Simulation summary

Task: estimate the rVV10 result for the Pt<sub>Se</sub><sup>×</sup> defect (site 5 of 6) in HfZrPtSe<sub>6</sub> in P3m1 (vs. pure elements, 36 atoms/cell).
Answer: formation energy 1.4 eV

Task: estimate the MACE-MPA-0 (machine-learned potential) result for PbSnO<sub>3</sub> in R3c.
Answer: V/N 14 Å^3/atom
Measurements on PbSnO3 (Fd-3m) find a volume of 15.39 Å³/atom (diffraction).

Q: What does PBEsol give for the (100) surface plane of UOS in P4/nmm (5.6 Å thin film)?
A: The total magnetic moment per atom is 0.7 μB per atom.

Q: What does HISS give for Cs<sub>5</sub>F<sub>4</sub>Cl in C2/m (remark: doubtful)?
A: The hole eff. mass (directional harmonic avg.) is 6.256 m_0.

Q: What does HSE06 give for the (10-10) surface plane of Ca<sub>2</sub>VIr<sub>3</sub> in P6<sub>3</sub>/mmc (4.7 Å thin film)?
A: The theoretical electronic band gap is 0.0 eV.

Task: estimate the HISS result for the (010) surface plane of In<sub>4</sub>GaPSb<sub>4</sub> in Cm (4.5 Å thin film).
Answer: ionization potential 5.5 eV

Task: estimate the r2SCAN result for the Co<sub>Fe</sub> defect in CuAl2-type FeGe<sub>2</sub> (1 of 8 replaced).
Answer: lattice constant a 5.919 Å, c 4.907 Å, ⟨d⟩ from the doped site to its 10 NNs 2.538 Å and relative variation of the volume per atom -0.192 %

Q: What does SG4 give for ordered ZnSe<sub>0.5</sub>Te<sub>0.5</sub> in I-42d?
A: The hole eff. mass (directional harmonic avg.) is 0.227 m_0, the G<sub>H</sub> is 25.12 GPa, the VRH Young's modulus is 65.74 GPa, the elastic constant C<sub>11</sub> is 78.43 GPa, the elastic constant C<sub>12</sub> is 46.48 GPa and the elastic constant C<sub>13</sub> is 46.81 GPa.

Q: What does r2SCAN give for the (100) surface plane of LaPdSn<sub>2</sub> in Cmcm (11.2 Å thin film)?
A: The surface energy per unit area is 1.0 J/m^2.

Task: estimate the HSE06 result for the (110) surface plane of ordered Hf<sub>0.2</sub>Zr<sub>0.8</sub>Zn in P4/mmm (9.3 Å thin film).
Answer: theoretical electronic band gap 0.0 eV

Q: What does LDA give for the P<sub>O</sub> defect (next to 3 Al and 1 Mg) in Mg<sub>2</sub>GaAl<sub>3</sub>O<sub>8</sub> in R3m (1 of 32 replaced) (remark: doubtful: it includes the strain energy of another functional's geometry)?
A: The substitution energy E<sub>sub</sub> is 9.5 eV.

Q: What does PBEsol give for Sn substituting for Co (6-fold site) in Ti4Co7Ge6 in Im-3m (1 in 14)?
A: The mean density of states in a window of roughly ±0.4 eV centred on E<sub>F</sub> is 0.929 states/eV per atom, the near-E<sub>F</sub> spin polarization is 3.16 % and the maximum local spin moment is 0.069 Bohr magnetons.